We ran r2SCAN+rVV10 on KAu(IO3)4 [P1] and found that its volume is 16 Å3/atom.

We ran r2SCAN+rVV10 on P3NSe3 [R3, rhombohedral] and found that its volume is 22 Å3/atom.

We ran r2SCAN+rVV10 on Tl3PO3S [P63] and found that its volume is 22 Å3/atom.

When Li2OsO4 [C2/m] is calculated with r2SCAN, the volume is 11 Å3/atom.

When Ba3Ho4O9 [R-3c] is calculated with r2SCAN, the volume is 17 Å3/atom. When Ba3Ho4O9 (R3) is measured, the volume is 16.86 Å³/atom (diffraction).

We ran PBEsol on SrCo2P2 [I4/mmm, tetragonal] and found that its volume is 16 Å3/atom. Experimentally, it has a volume of 16.71 Å³/atom (diffraction).

When RbMg2Bi2 [I4/mmm, tetragonal] is calculated with r2SCAN+rVV10, the volume is 33 Å3/atom.

When MgAu5 [P-62m, hexagonal] is calculated with r2SCAN, the volume is 17 Å3/atom.

When AgIBr [P-1, triclinic] is calculated with vdW-DF3-opt2, the volume is 30 Å3/atom.

We ran PBE on LiTe2 [Pa-3] and found that its volume is 28 Å3/atom.

When BaTaO2N (barium tantalum oxynitride) [Cc, monoclinic] is calculated with r2SCAN, the volume is 14 Å3/atom.

We ran r2SCAN on La2Pt2In [P4/mbm, tetragonal] and found that its volume is 25 Å3/atom.

When LaPdH4 [P-6, hexagonal] is calculated with r2SCAN+rVV10, the volume is 12 Å3/atom.

We ran r2SCAN+rVV10 on CsYI3 [P6_3/mmc, hexagonal] and found that its volume is 42 Å3/atom.

We ran r2SCAN+rVV10 on HgZnGeSe4 [I-4, tetragonal] and found that its volume is 26 Å3/atom.

When LiMg2In [I4/mmm, tetragonal] is calculated with PBE, the volume is 21 Å3/atom.